Calculated properties

1. tungsten iron boride (W₇Fe₆B₈) [P2/m]: PBE net magnetic moment μ 0.00 μ_B/atom
2. GeTi₃O₈ [P2/m]: PET-OMat-S (machine-learned potential) volume 10.5 Å^3/atom
3. ordered NbAs₀.₅P₀.₅ [Imm2]: PBE (remark: without LO-TO splitting) ω_max(Γ) 366 cm^-1
4. cesium copper zirconium fluoride (Cs₂Cu₃ZrF₁₂) [R3̄m]: PBE a-axis lattice constant 7.239 angstrom, c 21.21 angstrom, ρ_calc 4.013 g/cm³, mean NN distance 2.108 angstrom; vs measured: a = 7.156, c = 20.447 Å (292 K, diffraction)
5. TiMoRu₆ intermetallic [P6̄m2], biaxial ε∥ = -1.6%, (112̄0) plane: PET-MAD-S 1.6 (machine-learned potential) volume 13.8 Å^3/atom
6. Ag2GaAlS4 [I-4], +2.4% biaxial strain in the (001) plane, other dimensions held: PBEsol mean NN distance 2.362 angstrom, smallest first-neighbour distance of silver 2.557 angstrom, largest Ag–ligand distance in the first coordination shell 2.560 angstrom
7. LaNi4Cu [P-6m2], +0.5% uniaxial strain along [0001]: PBE average DOS within approximately ±0.2 eV of the Fermi level 0.936 states/eV per atom, DOS spin polarization near EF -32.56 %, maximum local spin moment 0.166 μ_B
8. InSbS₃ [Cm], at 0.5 GPa: PBEsol calculated minimum direct energy gap 1.416 eV
9. ordered Sn₀.₂₅Si₀.₂₅Ge₀.₅ [P4̄m2]: r2SCAN calculated energy gap 0.28 eV
10. ScInBN₃ [C2/m]: PET-OMat-S (machine-learned potential) formation energy from the elements -0.36 eV atom⁻¹
11. ordered SnS₀.₇₅Se₁.₂₅ [P3m1]: PBE+D3(BJ) formation energy from the elements -0.20 eV atom⁻¹
12. CoNiPI [P3m1], with the lattice vectors of CoNiPBr: LDA calculated energy gap 0.00 eV